Benchmark for K2SeS2O6 (P21/c)

Volume
- measured: 18.40 Å³/atom (diffraction)
- calculated, r2SCAN: 18.57 Å³/atom

Density
- measured: 2.56 g/cm³ (monoclinic)
- calculated, r2SCAN: 2.58 g/cm³